Calculated properties

In the lab, unstrained NiPS3 (monoclinic, C2/m) shows a band gap of 1.6 eV (approximate). We ran DFT (LDA) on NiPS₃ (space group C2/m) (-1% strain applied along the [100] axis) (remark: doubtful: the gap is so narrow that the bands may be crossed or inverted) and found that its computed min. direct gap is 0.394 eV.
We ran GW (G0W0@PBE) on YGa2N3 (space group P3m1) and found that its computed min. direct gap is 1.997 eV.
We ran GLLB-SC on defect chalcopyrite CdAl₂Te₄ (+2% strain applied along the [100] axis) and found that its computed min. direct gap is 2.624 eV.
When cubic SrF2 (space group Fm-3m) (+1.5% biaxial strain in the (001) plane) is calculated with GW (G0W0@PBE), the computed min. direct gap is 9.894 eV.
Experiment gives Al2O3 (R-3c) a band gap of 9.57 eV (at an unstated temperature, by vacuum ultraviolet spectroscopy). We ran LAK on theta-Al2O3 (space group C2/m) and found that its computed min. direct gap is 5.857 eV.
We ran DFT (PBEsol) on Mg₂Cd₄Se₃Te₃ (space group P3m1) and found that its computed min. direct gap is 0.519 eV.
When Ba₂HfZrO₆ (space group Fm3̄m) (-1.5% strain applied along the [110] axis) is calculated with RPBE, the computed min. direct gap is 3.220 eV.
When ScGe₂SbTe₅ (space group P3m1) is calculated with DFT (LDA), the computed min. direct gap is 0.278 eV.
When BaSrZr₂O₆ (space group Pmm2) is calculated with DFT (PBE), the computed min. direct gap is 3.484 eV.
We ran hybrid DFT (HSE06) on Mg2AsF (space group R-3m) (at 10 GPa) and found that its computed min. direct gap is 2.569 eV.
We ran hybrid DFT (HSE06) on BiAsSeTe₂ (space group R3m) (remark: doubtful: the step to a band edge, which was taken from another method's bands, may not hold here) and found that its computed min. direct gap is 0.155 eV.
When GaAlO3 (alloy, R-3c) is measured, the band gap is 6.45 eV (film, XPS energy-loss onset). When β-GaAlO₃ (biaxially strained by +3.6% in the (010) plane, cell otherwise fixed) is calculated with DFT (PBEsol), the computed min. direct gap is 2.654 eV.
We ran hybrid DFT (HSE06) on ordered Sc₀.₅In₀.₅N (space group P3̄m1) and found that its computed min. direct gap is 2.285 eV.
In the lab, BaZrO3 (Pm-3m) shows a smallest direct gap of 4.86 eV (cubic perovskite, UV-visible transmittance). We ran GW (G0W0@PBE) on cubic perovskite BaZrO₃ and found that its computed min. direct gap is 4.898 eV.
In experiments on unstrained SnO2 (P42/mnm), the band gap is 3.6 eV (300 K, optical). We ran DFT (LDA) on rutile SnO₂ (space group P4₂/mnm) (+2.4% shear deformation between [001] and [100]) and found that its computed min. direct gap is 1.140 eV.
When Ga₂AlP₃ (space group C222) is calculated with PBE0@PBE, the computed min. direct gap is 2.972 eV.